Formula & Space group & System & Functional & Remark & Result & measured \\
\hline
Sc3Rh4Ga & R-3m & Cd substituting for Ga, 1 in 4 & DFT (LDA) & - & density of electronic states g(E) within roughly 0.4 eV on either side of the Fermi level 0.323 states/eV per atom & - \\
(001) Si6Ti2V surface & C222 & film thickness 12.9 Å & DFT-PBEsol & - & surface formation energy 2.07 J m⁻² & - \\
Cu2Si2Sr & I4/mmm & Pt-on-Cu substitution (Pt_Cu), 1 out of 10 & mBEEF & doubtful: it includes the strain energy of another functional's geometry & energy of substitution -1.59 eV & - \\
LiO3Ru & R-3c & - & MACE-MPA-0 (machine-learned potential) & - & shear modulus (VRH average) 67.71 GPa; Hill Young's modulus EH 177.6 GPa; second-order elastic constant C11 281.6 GPa; second-order elastic constant C12 121.7 GPa; second-order elastic constant C13 111.0 GPa; second-order elastic constant C33 191.5 GPa & - \\
(10-11) Co6Nb4Ta3 surface & R-3m & film thickness 8.4 Å & DFT-HSE06 & doubtful: it includes the strain energy of another functional's geometry & surface formation energy 3.13 J m⁻² & - \\
HfPt2Se8Ti & - & two-dimensional crystal & DFT (LDA) & - & electron affinity 4.77 eV & - \\
ordered In0.25Al0.75N & R3m & - & SCAN & doubtful: it includes the strain energy of another functional's geometry & ΔHf -1.19 eV atom⁻¹ & - \\
BaCoO8Se2 & R-3 & neutral missing O atom (V_O) (4-fold site), 36-site supercell, all Δμ = 0 relative to the elemental phases & DFT-r2SCAN & - & E_f 1.45 eV & - \\
(001) B19 PtV surface & - & film thickness 19.0 Å & rev-vdW-DF2 & - & density of electronic states g(E) within roughly 0.2 eV on either side of the Fermi level 1.107 states/eV per atom & - \\
Mg4Pd7PtZr4 & Cm & - & DFT-PBEsol & - & ΔHf -0.69 eV atom⁻¹ & - \\
HfS3Se3Sn2 & R3 & - & DFT (LDA) & - & me* 0.46 m₀ & - \\
GaHf3N2 & P63/mmc & neutral interstitial B (B_i), 48-site supercell, all Δμ = 0 relative to the elemental phases & DFT-HSE06 & doubtful: it includes the strain energy of another functional's geometry & E_f 0.55 eV & - \\
InSr2Zn7 & P-4m2 & neutral missing Sr atom (V_Sr), 30-site supercell, all Δμ = 0 relative to the elemental phases & BEEF-vdW & doubtful: it includes the strain energy of another functional's geometry & E_f 2.62 eV & - \\
aluminium antimonide & Cmcm & - & HSE12 & - & V/N 22.7 A^3/atom & AlSb (F-43m): volume 28.86 Å³/atom (diffraction) \\
Ag2K3RbSb2 & Pm & neutral missing K atom (V_K) (site 3 of 3), 32-site supercell, all Δμ = 0 relative to the elemental phases & DFT-PBEsol & - & E_f 1.67 eV & - \\
Ba3LaTi4O12 & P4/mmm & Sr substituting for Ba (site 2 of 3), 1 in 6 & r2SCAN+rVV10 & - & energy of substitution -0.28 eV & - \\
(101) Nb5S4 surface & I4/m & film thickness 6.2 Å & DFT-r2SCAN & - & surface formation energy 1.46 J m⁻² & - \\
ordered Sn0.25Ge0.625Si0.125 & Pmm2 & - & DFT-HSE06 & - & calculated largest energy gap near the Fermi level 0.242 eV; calculated E_gap (HOMO-LUMO) 0.242 eV & - \\
Mg2TeCl2 & C2/m & - & r2SCAN+D3(BJ) & - & bulk modulus 30 GPa & - \\
CoMn6Pt & P4/mmm & Ir-on-Co substitution (Ir_Co), 1 out of 4 & EV93 & - & density of electronic states g(E) within roughly 0.4 eV on either side of the Fermi level 1.326 states/eV per atom; spin polarization near EF 10.39 %; total spin moment ms of the cell 17.18 Bohr magnetons; maximum local spin moment 2.114 Bohr magnetons & - \\
(110) Au6CuIn2 surface & P42/mnm & film thickness 12.5 Å & DFT-PBEsol & - & work function φ 4.81 eV & - \\
(100) La2OSe2 surface & Cmc21 & film thickness 4.2 Å & DFT-r2SCAN & - & electron affinity 2.92 eV & - \\
AsGa7InP7 & Cm & - & DFT-HSE06 & - & calculated largest energy gap near the Fermi level 2.132 eV; calculated E_gap (HOMO-LUMO) 2.132 eV & - \\
Cd3Mg2SeTe4 & R3m & - & DFT-r2SCAN & - & me* 0.14 m₀ & - \\